DFT results

Crystal  Symmetry  Case  Functional  Remark  Result  experiment
Ca3Cd2Sb4  No. 12  -  DFT (PBEsol)  -  lowest optical phonon at the zone centre (negative if imaginary) 44.32 cm⁻¹  -
ordered NaHf1.5Zr0.5N3  No. 8  -  DFT (r2SCAN)  -  volume 12.7 Å³/atom  -
wurtzite indium mononitride  No. 186  -  DFT (r2SCAN)  without LO-TO splitting  highest zone-center phonon 573 cm-1  InN (F-43m): highest zone-centre phonon 457 cm⁻¹ (film, Raman scattering)
ScGa2Cu3O6  No. 12  -  DFT (r2SCAN)  -  formation energy -1.87 eV/atom  -
Mg2InSbN4  No. 31  -  SevenNet-0 (machine-learned potential)  -  shear modulus (Hill average) 54.16 GPa; Young's modulus (Hill average) 141.1 GPa; Poisson's ratio (Hill average) 0.302; longitudinal speed of sound in a polycrystal 6.247 km/s; transverse speed of sound in a polycrystal 3.325 km/s; elastic Debye temperature 454.0 K  -
Li6InSn  No. 187  -  DFT (PBEsol)  -  formation energy -0.29 eV/atom  -
CsRb3Au2HCl  No. 6  -  DFT (r2SCAN)  doubtful  hole mass (harmonic mean over directions) 1.173 m_e  -
CsKMgSe2  No. 119  -  PET-OMAD-S (machine-learned potential)  without LO-TO splitting  highest zone-center phonon 251 cm-1  -
ordered Al2CS0.5Se0.5  No. 82  +5.4% shear strain between [100] and [001]  DFT (r2SCAN)  -  mean distance to the nearest neighbour 2.066 Å; shortest distance from Se to its first shell of neighbours 2.438 Å; longest distance from Se to its first shell of neighbours 2.500 Å  -
YPdHgGe2  I-4m2  -  BEEF-vdW  -  density of states within about 0.2 eV of the Fermi level 0.270 states/eV per atom  -
Fe5Sn  No. 65  on the lattice of Fe5Ge  PET-OMat-S (machine-learned potential)  -  lowest optical phonon at the zone centre (negative if imaginary) 105.7 cm⁻¹  -
K2C4N4IBr  C2/m  -  AM05  doubtful: the cell and its end members may not have kept one structure  energy of mixing from KC2N2I and KC2N2Br in the C2/m structure 0.684 meV/atom  -
Hf2Ge  No. 140  -  DFT (PBEsol)  -  formation energy -0.72 eV/atom  -
Co2AuSi2  No. 127  -  MACE-MPA-0 (machine-learned potential)  -  volume 12.4 Å³/atom  -
Ga4GeP2Se  I-42m  -  hybrid DFT (HSE06)  -  electron effective mass 0.32 m_e  -
HfNi2Si2  No. 139  -  r2SCAN+rVV10  -  density of states within about 0.2 eV of the Fermi level 0.495 states/eV per atom  -
calcium monoaluminate  No. 182  -  HSE06+BSE  -  refractive index at 589 nm with excitons 1.780  CaAl2O4 (P21/c): refractive index 1.643 (at 589 nm, single value)
Cu2C  No. 225  -  hybrid DFT (HSE06)  -  bulk modulus 180 GPa  -
LuPdAs  No. 62  -  DFT (r2SCAN)  -  calculated band gap 0.00 eV  -
Ta4Cu3  No. 191  -  SevenNet-l3i5 (machine-learned potential)  -  formation energy 0.06 eV/atom  -
LiBaInSb2  No. 119  -  PET-OMat-S (machine-learned potential)  without LO-TO splitting  highest zone-center phonon 270 cm-1  -
KRbO  P4/nmm  -  DFT (r2SCAN)  -  lowest optical phonon at the zone centre (negative if imaginary) -44.65 cm⁻¹  -
ruthenium monoaluminide  No. 123  -  OFR2  -  volume 13.2 Å³/atom  RuAl (Pm-3m): volume 13.39 Å³/atom (diffraction)
Ba2HFCl2  No. 115  -  vdW-DF2  -  elastic constant C33 55.70 GPa; elastic constant C44 18.40 GPa; Poisson's ratio (Hill average) 0.294; longitudinal speed of sound in a polycrystal 3.955 km/s; transverse speed of sound in a polycrystal 2.136 km/s; elastic Debye temperature 243.9 K  -